Simulation summary

TaW2Mo intermetallic (space group C2/c) by PET-OMat-S (machine-learned potential) → enthalpy of formation -0.08 eV/atom
ordered NiSi0.25Ge0.75 (space group Pm) by DFT-PBE → enthalpy of formation -0.35 eV/atom
MoSSe (space group Cm), two-dimensional crystal, 1 layer thick by PET-OMAD-S+D3(BJ) (machine-learned potential) → enthalpy of formation -0.74 eV/atom
MoP (space group P-6m2) by DFT-PBE → enthalpy of formation -0.68 eV/atom
Fe7CoNi6 intermetallic (space group P4/mmm) by DFT-PBEsol → enthalpy of formation -0.03 eV/atom
Hf3ZrW2N6 (hafnium zirconium tungsten nitride) (space group R3) by DFT (r2SCAN) → enthalpy of formation -1.06 eV/atom
LuYIr6B3C (space group P-6m2) by RPBE → enthalpy of formation -0.49 eV/atom
BiSbSeTe2 (space group C2/m), two-dimensional crystal, 1 layer thick by PET-OMat-S (machine-learned potential) (remark: doubtful: it includes the strain energy of another functional's geometry) → enthalpy of formation -0.24 eV/atom
NiCuAl intermetallic (space group Imm2) by DFT-PBE → enthalpy of formation -0.35 eV/atom
PtTe (platinum telluride) (space group R-3m), two-dimensional crystal, 1 layer thick by rev-vdW-DF2 → enthalpy of formation -0.17 eV/atom
Mn2RuPtP2 (manganese ruthenium platinum phosphide) (space group Pmn21) by DFT-PBEsol → enthalpy of formation -0.48 eV/atom
ZrSi7C8 (space group P3m1) by PET-OMat-S (machine-learned potential) → enthalpy of formation -0.14 eV/atom
ordered InSe0.75S0.25 (space group Pmn21) by PET-MAD-S 1.6+D3(BJ) (machine-learned potential) → enthalpy of formation -0.69 eV/atom
Sr3SnHf2O9 (strontium tin hafnium oxide) (space group Cmmm) by DFT-PBE (remark: doubtful: it includes the strain energy of another functional's geometry) → enthalpy of formation -2.95 eV/atom
Pb6Se2STe3 (space group Cm) by DFT (r2SCAN) → enthalpy of formation -0.58 eV/atom
YNbO4 (yttrium niobium oxide) (space group P21/c) by SCAN (remark: doubtful: it includes the strain energy of another functional's geometry) → enthalpy of formation -3.44 eV/atom
anatase HfO2 by DFT (r2SCAN) (remark: doubtful: it includes the strain energy of another functional's geometry) → enthalpy of formation -3.90 eV/atom; vs lab value: HfO2 (phase not stated): formation enthalpy = -271 kcal/mol (298 K)
SnPt3S8 (tin platinum sulfide) (space group P-3m1), two-dimensional crystal, 1 layer thick by PBE+D3(BJ) → enthalpy of formation -0.38 eV/atom
Hf2CN (space group Pmmn) by MACE-MPA-0 (machine-learned potential) → enthalpy of formation -1.49 eV/atom
Ta3NbO10 (space group P1) by DFT-PBEsol → enthalpy of formation -2.84 eV/atom
ScInSi2O7 (space group C2) by DFT (r2SCAN) (remark: doubtful: it includes the strain energy of another functional's geometry) → enthalpy of formation -3.00 eV/atom
Ba2Pb2Zr3NbO12 (space group I4mm) by DFT-PBEsol → enthalpy of formation -2.83 eV/atom
SiGe3N4O2 (space group P1) by DFT-PBEsol → enthalpy of formation -0.90 eV/atom
ordered MoS1.5Se0.5 (space group C2/m) by PET-MAD-S 1.6+D3(BJ) (machine-learned potential) → enthalpy of formation -0.99 eV/atom
Pb2MoWO8 (lead molybdenum tungsten oxide) (space group I-4) by WC (remark: doubtful: it includes the strain energy of another functional's geometry) → enthalpy of formation -1.88 eV/atom
Si6GeC2Sn3 (space group Cm) by SevenNet-0 (machine-learned potential) (remark: doubtful: it relaxed to a cell whose proportions differ from the given one's by over 8%) → enthalpy of formation 0.31 eV/atom
Mn2SbPSe6 (space group R3), sheet, 1 layer by MACE-MPA-0 (machine-learned potential) (remark: doubtful: it includes the strain energy of another functional's geometry) → enthalpy of formation -0.27 eV/atom
Sr2ZrPbO6 (strontium zirconium lead oxide) (space group P4/mbm) by DFT-PBEsol (remark: doubtful: it includes the strain energy of another functional's geometry) → enthalpy of formation -2.60 eV/atom
1T-PtSe2 (space group P-3m1), sheet, 1 layer by SevenNet-0 (machine-learned potential) (remark: doubtful: it includes the strain energy of another functional's geometry) → enthalpy of formation -0.39 eV/atom
Pt3NiSi4 (platinum nickel silicide) (space group P21/m) by SevenNet-0 (machine-learned potential) → enthalpy of formation -0.63 eV/atom
Zn8S4Se3Te (space group Pm) by PET-OMAD-S (machine-learned potential) → enthalpy of formation -0.69 eV/atom
trirutile MgSb2O6 by DFT (LDA) (remark: doubtful: it includes the strain energy of another functional's geometry) → enthalpy of formation -2.18 eV/atom; vs lab value: formation enthalpy = -1733 kJ/mol (at 298 K, from the Gibbs energy and entropy)